DFT results

formula & space group & functional & shear modulus [GPa] & Young's modulus [GPa] & expt. \\
\hline
SnRuTe & P21/c & r2SCAN+rVV10 & 78 & 192 & - \\
N$_{4}$Si$_{2}$Zr & #164 & r2SCAN meta-GGA & 82 & 193 & - \\
InNb2MoO6 & Amm2 & r2SCAN meta-GGA & 36 & 95 & - \\
In$_{6}$Ni$_{4}$Pt$_{6}$Sb$_{3}$TeZr$_{10}$ & #1 & r2SCAN meta-GGA & 57 & 150 & - \\
AsCo$_{7}$P$_{3}$ & #139 & r2SCAN meta-GGA & 84 & 218 & - \\
Ag$_{2}$LiS$_{3}$SbSe & #8 & r2SCAN+rVV10 & 11 & 30 & - \\
GaGe$_{5}$Pt$_{3}$ & #156 & r2SCAN meta-GGA & 25 & 72 & - \\
NaInGeSe4 & P1 & r2SCAN+rVV10 & 10 & 25 & - \\
BaSnTe2 & R-3m & r2SCAN+rVV10 & 21 & 53 & - \\
CsNa$_{2}$P$_{11}$ & #155 & r2SCAN meta-GGA & 8 & 20 & - \\
N$_{5}$Sr$_{2}$Zr$_{3}$ & #166 & r2SCAN meta-GGA & 126 & 306 & - \\
Cl$_{4}$Ga$_{4}$HgS$_{16}$Zn$_{11}$ & #81 & r2SCAN+rVV10 & 22 & 56 & - \\
Ca3Ir4Ge13 & Pm-3n & r2SCAN meta-GGA & 61 & 154 & - \\
MgNiO$_{2}$ & #123 & r2SCAN+U & 124 & 305 & - \\
CuBe2InTe4 & I-4 & r2SCAN+rVV10 & 30 & 77 & - \\
LaO$_{12}$RbSi$_{2}$Te$_{2}$ & #149 & r2SCAN+rVV10 & 46 & 118 & - \\
FeNi$_{19}$O$_{20}$ & #2 & r2SCAN+U & 94 & 246 & - \\
Se$_{4}$SnTe$_{8}$Zn$_{11}$ & #1 & r2SCAN+rVV10 & 20 & 53 & - \\
AgCu$_2$AsTe$_4$ & I$\bar{4}$2m & r2SCAN meta-GGA & 19 & 50 & - \\
In2WO4 & P212121 & r2SCAN+rVV10 & 8 & 20 & - \\
Sm2O3 & Ia-3 & r2SCAN meta-GGA & 58 & 152 & Young's modulus 183 GPa (cubic); Sm2O3 (C2/m): shear modulus 54.8 GPa (polycrystal, room-temperature moduli extrapolated linearly to zero porosity) \\
SrTe$_{4}$Y$_{2}$ & #166 & r2SCAN+rVV10 & 16 & 40 & - \\
Ge$_{2}$O$_{7}$Sn$_{2}$ & #2 & r2SCAN meta-GGA & 41 & 106 & - \\
CaZnS2 & Pna21 & r2SCAN meta-GGA & 32 & 79 & - \\